First-principles data

In the lab, HfSiO4 (I41/amd) shows a thermal conductivity of 11 W/(m K) (polycrystal, 295 K). Within r2SCAN meta-GGA, HfSiO4 [I41/amd] (temperature: 300) is found to have a phonon thermal conductivity κ_ph in the direction where it is highest, from the Boltzmann equation with r2SCAN at 300 K of 22.25 W/mK, a lattice contribution to the thermal conductivity at 300 K (directional average, single isotope per element, r2SCAN + BTE) of 20.45 W/mK, a r2SCAN BTE 4ph share of heat-carrying phonon scattering at T = 300 K of 3.2 %, a phonon mean free path at which the normalized cumulative κ_L reaches 0.5 (BTE with r2SCAN, T = 300 K) of 88.9 nm, a κ_ph,a (300 K, r2SCAN BTE) of 19.34 W/mK and a lattice thermal conductivity along the b axis at 300 K (BTE, r2SCAN) of 19.34 W/mK.
LuAgMg4S6 [Fddd] (temperature: 300) was studied in r2SCAN meta-GGA, where its phonon thermal conductivity κ_ph in the direction where it is highest, from the Boltzmann equation with r2SCAN at 300 K equals 1.72 W/mK, its lattice contribution to the thermal conductivity at 300 K (directional average, single isotope per element, r2SCAN + BTE) equals 1.66 W/mK, its r2SCAN BTE 4ph share of heat-carrying phonon scattering at T = 300 K equals 17.0 %, its phonon mean free path at which the normalized cumulative κ_L reaches 0.5 (BTE with r2SCAN, T = 300 K) equals 34.7 nm, its κ_ph,a (300 K, r2SCAN BTE) equals 1.72 W/mK and its lattice thermal conductivity along the b axis at 300 K (BTE, r2SCAN) equals 1.56 W/mK.
Within r2SCAN meta-GGA, LaY3O6 [Ia-3] (temperature: 300) is found to have a phonon thermal conductivity κ_ph in the direction where it is highest, from the Boltzmann equation with r2SCAN at 300 K of 6.96 W/mK, a lattice contribution to the thermal conductivity at 300 K (directional average, single isotope per element, r2SCAN + BTE) of 6.98 W/mK, a r2SCAN BTE 4ph share of heat-carrying phonon scattering at T = 300 K of 2.0 %, a phonon mean free path at which the normalized cumulative κ_L reaches 0.5 (BTE with r2SCAN, T = 300 K) of 86.6 nm, a κ_ph,a (300 K, r2SCAN BTE) of 6.96 W/mK and a lattice thermal conductivity along the b axis at 300 K (BTE, r2SCAN) of 6.96 W/mK.
Within r2SCAN+rVV10, rock-salt PbTe [Fm-3m] is found to have a phonon thermal conductivity κ_ph in the direction where it is highest, from the Boltzmann equation with r2SCAN at 300 K of 1.77 W/mK.
orthorhombic CuCdAl3Sb2Te3 [#44] (temperature: 300) was studied in r2SCAN+rVV10, where its phonon thermal conductivity κ_ph in the direction where it is highest, from the Boltzmann equation with r2SCAN at 300 K equals 5.36 W/mK, its lattice contribution to the thermal conductivity at 300 K (directional average, single isotope per element, r2SCAN + BTE) equals 4.30 W/mK, its r2SCAN BTE 4ph share of heat-carrying phonon scattering at T = 300 K equals 23.4 %, its phonon mean free path at which the normalized cumulative κ_L reaches 0.5 (BTE with r2SCAN, T = 300 K) equals 28.7 nm, its κ_ph,a (300 K, r2SCAN BTE) equals 5.36 W/mK and its lattice thermal conductivity along the b axis at 300 K (BTE, r2SCAN) equals 5.11 W/mK.
Within r2SCAN meta-GGA, monoclinic Sm2O2(O2) [#12] (temperature: 300) is found to have a phonon thermal conductivity κ_ph in the direction where it is highest, from the Boltzmann equation with r2SCAN at 300 K of 12.97 W/mK, a lattice contribution to the thermal conductivity at 300 K (directional average, single isotope per element, r2SCAN + BTE) of 12.05 W/mK, a r2SCAN BTE 4ph share of heat-carrying phonon scattering at T = 300 K of 4.7 %, a phonon mean free path at which the normalized cumulative κ_L reaches 0.5 (BTE with r2SCAN, T = 300 K) of 41.2 nm, a κ_ph,a (300 K, r2SCAN BTE) of 12.43 W/mK and a lattice thermal conductivity along the b axis at 300 K (BTE, r2SCAN) of 12.97 W/mK.
Within r2SCAN meta-GGA, tetragonal Be6SiO8 [#121] (temperature: 300) is found to have a phonon thermal conductivity κ_ph in the direction where it is highest, from the Boltzmann equation with r2SCAN at 300 K of 103.16 W/mK, a lattice contribution to the thermal conductivity at 300 K (directional average, single isotope per element, r2SCAN + BTE) of 102.14 W/mK, a r2SCAN BTE 4ph share of heat-carrying phonon scattering at T = 300 K of 2.0 %, a phonon mean free path at which the normalized cumulative κ_L reaches 0.5 (BTE with r2SCAN, T = 300 K) of 98.2 nm, a κ_ph,a (300 K, r2SCAN BTE) of 103.16 W/mK and a lattice thermal conductivity along the b axis at 300 K (BTE, r2SCAN) of 103.16 W/mK.
Within r2SCAN meta-GGA, rhombohedral Ca7Sn2Bi2 [#166] (temperature: 300) is found to have a phonon thermal conductivity κ_ph in the direction where it is highest, from the Boltzmann equation with r2SCAN at 300 K of 1.79 W/mK, a lattice contribution to the thermal conductivity at 300 K (directional average, single isotope per element, r2SCAN + BTE) of 1.65 W/mK, a r2SCAN BTE 4ph share of heat-carrying phonon scattering at T = 300 K of 6.4 %, a phonon mean free path at which the normalized cumulative κ_L reaches 0.5 (BTE with r2SCAN, T = 300 K) of 16.2 nm, a κ_ph,a (300 K, r2SCAN BTE) of 1.79 W/mK and a lattice thermal conductivity along the b axis at 300 K (BTE, r2SCAN) of 1.79 W/mK.
orthorhombic AgCu2PSe4 [#31] (temperature: 300) was studied in r2SCAN meta-GGA, where its phonon thermal conductivity κ_ph in the direction where it is highest, from the Boltzmann equation with r2SCAN at 300 K equals 0.88 W/mK, its lattice contribution to the thermal conductivity at 300 K (directional average, single isotope per element, r2SCAN + BTE) equals 0.80 W/mK, its r2SCAN BTE 4ph share of heat-carrying phonon scattering at T = 300 K equals 21.6 %, its phonon mean free path at which the normalized cumulative κ_L reaches 0.5 (BTE with r2SCAN, T = 300 K) equals 39.6 nm, its κ_ph,a (300 K, r2SCAN BTE) equals 0.83 W/mK and its lattice thermal conductivity along the b axis at 300 K (BTE, r2SCAN) equals 0.69 W/mK.
CeSn7O16 [P21/c] (temperature: 300) was studied in r2SCAN meta-GGA, where its phonon thermal conductivity κ_ph in the direction where it is highest, from the Boltzmann equation with r2SCAN at 300 K equals 6.94 W/mK, its lattice contribution to the thermal conductivity at 300 K (directional average, single isotope per element, r2SCAN + BTE) equals 6.35 W/mK, its r2SCAN BTE 4ph share of heat-carrying phonon scattering at T = 300 K equals 6.8 %, its phonon mean free path at which the normalized cumulative κ_L reaches 0.5 (BTE with r2SCAN, T = 300 K) equals 13.8 nm, its κ_ph,a (300 K, r2SCAN BTE) equals 6.19 W/mK and its lattice thermal conductivity along the b axis at 300 K (BTE, r2SCAN) equals 6.23 W/mK.
monoclinic Cs2HgCd2Te3S [#5] (temperature: 300) was studied in r2SCAN meta-GGA, where its phonon thermal conductivity κ_ph in the direction where it is highest, from the Boltzmann equation with r2SCAN at 300 K equals 0.35 W/mK, its lattice contribution to the thermal conductivity at 300 K (directional average, single isotope per element, r2SCAN + BTE) equals 0.28 W/mK, its r2SCAN BTE 4ph share of heat-carrying phonon scattering at T = 300 K equals 20.0 %, its phonon mean free path at which the normalized cumulative κ_L reaches 0.5 (BTE with r2SCAN, T = 300 K) equals 16.8 nm, its κ_ph,a (300 K, r2SCAN BTE) equals 0.35 W/mK and its lattice thermal conductivity along the b axis at 300 K (BTE, r2SCAN) equals 0.29 W/mK.
Within r2SCAN+rVV10, monoclinic PtGeIrAsS2 [#7] (temperature: 300, grain: 20) is found to have a phonon thermal conductivity κ_ph in the direction where it is highest, from the Boltzmann equation with r2SCAN at 300 K of 29.02 W/mK, a lattice contribution to the thermal conductivity at 300 K (directional average, single isotope per element, r2SCAN + BTE) of 27.86 W/mK, a r2SCAN BTE 4ph share of heat-carrying phonon scattering at T = 300 K of 2.4 %, a phonon mean free path at which the normalized cumulative κ_L reaches 0.5 (BTE with r2SCAN, T = 300 K) of 176.2 nm, a κ_ph,a (300 K, r2SCAN BTE) of 25.64 W/mK and a lattice thermal conductivity along the b axis at 300 K (BTE, r2SCAN) of 26.93 W/mK.
orthorhombic CaDyLuTa2WN6 [#20] (temperature: 300) was studied in r2SCAN meta-GGA, where its phonon thermal conductivity κ_ph in the direction where it is highest, from the Boltzmann equation with r2SCAN at 300 K equals 28.74 W/mK, its lattice contribution to the thermal conductivity at 300 K (directional average, single isotope per element, r2SCAN + BTE) equals 26.88 W/mK, its r2SCAN BTE 4ph share of heat-carrying phonon scattering at T = 300 K equals 4.5 %, its phonon mean free path at which the normalized cumulative κ_L reaches 0.5 (BTE with r2SCAN, T = 300 K) equals 112.0 nm, its κ_ph,a (300 K, r2SCAN BTE) equals 27.61 W/mK and its lattice thermal conductivity along the b axis at 300 K (BTE, r2SCAN) equals 28.74 W/mK.
Within r2SCAN+rVV10, tetragonal NaGaTe2 [#140] (temperature: 300) is found to have a phonon thermal conductivity κ_ph in the direction where it is highest, from the Boltzmann equation with r2SCAN at 300 K of 2.09 W/mK, a lattice contribution to the thermal conductivity at 300 K (directional average, single isotope per element, r2SCAN + BTE) of 1.09 W/mK, a r2SCAN BTE 4ph share of heat-carrying phonon scattering at T = 300 K of 27.4 %, a phonon mean free path at which the normalized cumulative κ_L reaches 0.5 (BTE with r2SCAN, T = 300 K) of 6.5 nm, a κ_ph,a (300 K, r2SCAN BTE) of 0.57 W/mK and a lattice thermal conductivity along the b axis at 300 K (BTE, r2SCAN) of 0.57 W/mK.
Within r2SCAN meta-GGA, monoclinic PtPo7O16 [#5] (temperature: 300) is found to have a phonon thermal conductivity κ_ph in the direction where it is highest, from the Boltzmann equation with r2SCAN at 300 K of 1.76 W/mK, a lattice contribution to the thermal conductivity at 300 K (directional average, single isotope per element, r2SCAN + BTE) of 1.57 W/mK, a r2SCAN BTE 4ph share of heat-carrying phonon scattering at T = 300 K of 8.2 %, a phonon mean free path at which the normalized cumulative κ_L reaches 0.5 (BTE with r2SCAN, T = 300 K) of 27.4 nm, a κ_ph,a (300 K, r2SCAN BTE) of 1.60 W/mK and a lattice thermal conductivity along the b axis at 300 K (BTE, r2SCAN) of 1.47 W/mK.
cubic TaIrSi [#216] (temperature: 300) was studied in r2SCAN meta-GGA, where its phonon thermal conductivity κ_ph in the direction where it is highest, from the Boltzmann equation with r2SCAN at 300 K equals 49.43 W/mK, its lattice contribution to the thermal conductivity at 300 K (directional average, single isotope per element, r2SCAN + BTE) equals 49.81 W/mK, its r2SCAN BTE 4ph share of heat-carrying phonon scattering at T = 300 K equals 3.2 %, its phonon mean free path at which the normalized cumulative κ_L reaches 0.5 (BTE with r2SCAN, T = 300 K) equals 186.3 nm, its κ_ph,a (300 K, r2SCAN BTE) equals 49.43 W/mK and its lattice thermal conductivity along the b axis at 300 K (BTE, r2SCAN) equals 49.43 W/mK.
hexagonal barium polonide [#194] (temperature: 300) was studied in r2SCAN+rVV10, where its phonon thermal conductivity κ_ph in the direction where it is highest, from the Boltzmann equation with r2SCAN at 300 K equals 2.96 W/mK, its lattice contribution to the thermal conductivity at 300 K (directional average, single isotope per element, r2SCAN + BTE) equals 2.52 W/mK, its r2SCAN BTE 4ph share of heat-carrying phonon scattering at T = 300 K equals 12.3 %, its phonon mean free path at which the normalized cumulative κ_L reaches 0.5 (BTE with r2SCAN, T = 300 K) equals 21.6 nm, its κ_ph,a (300 K, r2SCAN BTE) equals 2.30 W/mK and its lattice thermal conductivity along the b axis at 300 K (BTE, r2SCAN) equals 2.30 W/mK.
When ZnTe (F-43m) is measured, the thermal conductivity is 18 W/(m K) (300 K). zinc blende ZnTe (temperature: 300, grain: 50) was studied in r2SCAN+rVV10, where its phonon thermal conductivity κ_ph in the direction where it is highest, from the Boltzmann equation with r2SCAN at 300 K equals 20.49 W/mK, its lattice contribution to the thermal conductivity at 300 K (directional average, single isotope per element, r2SCAN + BTE) equals 21.42 W/mK, its r2SCAN BTE 4ph share of heat-carrying phonon scattering at T = 300 K equals 26.7 %, its phonon mean free path at which the normalized cumulative κ_L reaches 0.5 (BTE with r2SCAN, T = 300 K) equals 443.1 nm, its κ_ph,a (300 K, r2SCAN BTE) equals 20.49 W/mK and its lattice thermal conductivity along the b axis at 300 K (BTE, r2SCAN) equals 20.49 W/mK.
Experiment gives ZnSiAs2 (I-42d) a thermal conductivity of 14 W/(m K) (300 K). chalcopyrite ZnSiAs2 [I-42d] (temperature: 300) was studied in r2SCAN+rVV10, where its phonon thermal conductivity κ_ph in the direction where it is highest, from the Boltzmann equation with r2SCAN at 300 K equals 23.60 W/mK, its lattice contribution to the thermal conductivity at 300 K (directional average, single isotope per element, r2SCAN + BTE) equals 23.75 W/mK, its r2SCAN BTE 4ph share of heat-carrying phonon scattering at T = 300 K equals 10.1 %, its phonon mean free path at which the normalized cumulative κ_L reaches 0.5 (BTE with r2SCAN, T = 300 K) equals 265.9 nm, its κ_ph,a (300 K, r2SCAN BTE) equals 23.60 W/mK and its lattice thermal conductivity along the b axis at 300 K (BTE, r2SCAN) equals 23.60 W/mK.
Within r2SCAN meta-GGA, Y2WO6 [P2/c] is found to have a phonon thermal conductivity κ_ph in the direction where it is highest, from the Boltzmann equation with r2SCAN at 300 K of 5.70 W/mK and a ratio of lattice thermal conductivity to coefficient of linear thermal expansion at 300 K (r2SCAN) of 0.64 MW/m.
Within r2SCAN meta-GGA, orthorhombic tungsten trioxide [#39] (temperature: 300) is found to have a phonon thermal conductivity κ_ph in the direction where it is highest, from the Boltzmann equation with r2SCAN at 300 K of 7.48 W/mK, a lattice contribution to the thermal conductivity at 300 K (directional average, single isotope per element, r2SCAN + BTE) of 4.79 W/mK, a r2SCAN BTE 4ph share of heat-carrying phonon scattering at T = 300 K of 9.3 %, a phonon mean free path at which the normalized cumulative κ_L reaches 0.5 (BTE with r2SCAN, T = 300 K) of 13.9 nm, a κ_ph,a (300 K, r2SCAN BTE) of 3.23 W/mK and a lattice thermal conductivity along the b axis at 300 K (BTE, r2SCAN) of 7.48 W/mK.
Within r2SCAN meta-GGA, Mg3N2 [P63/mmc] (temperature: 300) is found to have a phonon thermal conductivity κ_ph in the direction where it is highest, from the Boltzmann equation with r2SCAN at 300 K of 15.01 W/mK, a lattice contribution to the thermal conductivity at 300 K (directional average, single isotope per element, r2SCAN + BTE) of 11.96 W/mK, a r2SCAN BTE 4ph share of heat-carrying phonon scattering at T = 300 K of 4.3 %, a phonon mean free path at which the normalized cumulative κ_L reaches 0.5 (BTE with r2SCAN, T = 300 K) of 19.1 nm, a κ_ph,a (300 K, r2SCAN BTE) of 10.09 W/mK and a lattice thermal conductivity along the b axis at 300 K (BTE, r2SCAN) of 10.09 W/mK.
tetragonal silicon disulfide [#82] (temperature: 300) was studied in r2SCAN meta-GGA, where its phonon thermal conductivity κ_ph in the direction where it is highest, from the Boltzmann equation with r2SCAN at 300 K equals 3.43 W/mK, its lattice contribution to the thermal conductivity at 300 K (directional average, single isotope per element, r2SCAN + BTE) equals 1.76 W/mK, its r2SCAN BTE 4ph share of heat-carrying phonon scattering at T = 300 K equals 21.9 %, its phonon mean free path at which the normalized cumulative κ_L reaches 0.5 (BTE with r2SCAN, T = 300 K) equals 8.6 nm, its κ_ph,a (300 K, r2SCAN BTE) equals 0.89 W/mK and its lattice thermal conductivity along the b axis at 300 K (BTE, r2SCAN) equals 0.89 W/mK.
orthorhombic CsAlSb4 [#62] (temperature: 300) was studied in r2SCAN+rVV10, where its phonon thermal conductivity κ_ph in the direction where it is highest, from the Boltzmann equation with r2SCAN at 300 K equals 3.24 W/mK, its lattice contribution to the thermal conductivity at 300 K (directional average, single isotope per element, r2SCAN + BTE) equals 1.60 W/mK, its r2SCAN BTE 4ph share of heat-carrying phonon scattering at T = 300 K equals 13.2 %, its phonon mean free path at which the normalized cumulative κ_L reaches 0.5 (BTE with r2SCAN, T = 300 K) equals 18.2 nm, its κ_ph,a (300 K, r2SCAN BTE) equals 0.80 W/mK and its lattice thermal conductivity along the b axis at 300 K (BTE, r2SCAN) equals 3.24 W/mK.